First-principles data

[GLLB-SC] 2H-tungsten diselenide, r2SCAN+rVV10 optimized structure: computed min. direct gap = 1.90 eV [observed: smallest direct gap 1.69 eV (as the energy of the A exciton, extrapolated to 0 K, by reflectance contrast spectroscopy, on a flake 20 nm thick)]
[PBE0] alpha-Sn2Hg3K2S8, r2SCAN+rVV10 optimized structure: computed min. direct gap = 3.58 eV